Calculated properties

compound	space group	system	functional	remark	result	expt.
ordered W0.5Mo0.5Se2	P-6m2, hexagonal	biaxial ε∥ = +1.2%, (0001) plane	GFN1-xTB (tight binding)	without LO-TO splitting	highest-frequency Γ mode without LO–TO splitting 300 cm⁻¹	-
AuTlCl4	C2/m	-	SevenNet-0 (machine-learned potential)	doubtful: it includes the strain energy of another functional's geometry	formation energy per atom -0.50 eV/atom	-
TiS	P63/mmc	+1.5% biaxial strain in the (0001) plane	DFT (LDA)	-	lattice constant a 3.231 Å; lattice parameter c 6.282 Å; theoretical density 4.674 g cm⁻³; average nearest-neighbor distance 2.438 Å; minimum distance from Ti to its nearest neighbors 2.438 Å; longest center-to-vertex distance in the Ti coordination polyhedron 2.438 Å	unstrained TiS (P63/mmc): density = 4.46 g/cm³; unstrained TiS (hP4, P63/mmc): a = 3.3 Å
Sr2In2SnPb	P3m1, trigonal	-	optB88-vdW	-	electronic DOS in a window of about ±0.2 eV centered on the Fermi energy 0.310 states/eV per atom	-
InGaAl2N4	P-42m	+6.75% shear strain between [110] and [001]	DFT-PBEsol	-	ε(0) 10.3	-
GaAlO3	R32, rhombohedral	biaxial ε∥ = -3.6%, (11-20) plane	DFT-PBEsol	-	strain-induced change in total energy 35.72 meV/atom; mean in-plane normal stress in the tension-positive convention -17.90 GPa	-
Cu	Fm-3m	-	DFT-PBE	doubtful	longitudinal wave speed cL in a polycrystal 4.931 km/s; polycrystalline transverse sound velocity 2.434 km/s; Debye temperature from elastic constants 356.5 K	longitudinal speed of sound = 4800 m/s (ultrasound), transverse speed of sound = 2250 m/s (polycrystal, ultrasonic), Debye temperature = 315 K (fcc, 298 K)
t-tellurium	-	P = 4.5 GPa	PBE+rVV10L	without LO-TO splitting	highest-frequency Γ mode without LO–TO splitting 129 cm⁻¹	Te (trigonal, P3121) at ambient pressure: highest zone-centre phonon = 140 cm⁻¹ (300 K, Raman scattering)
WVC2	Pmm2, orthorhombic	biaxial ε∥ = -0.75%, (100) plane	PET-MAD-S 1.6 (machine-learned potential)	-	strain-induced change in total energy 2.363 meV/atom; mean in-plane normal stress in the tension-positive convention -5.051 GPa	-
rock-salt SnP	Fm-3m	-	DFT-PBE	-	average volume per atom 21.8 Å³/atom	-
La3Fe7Si2	P6_3/mmc, hexagonal	-	DFT-PBE	-	formation energy per atom -0.16 eV/atom	-
Ta2W3Ge5Si5	Cm	-2.4% uniaxial strain along [010]	DFT-PBEsol	-	calculated VBM–CBM gap 0.00 eV	-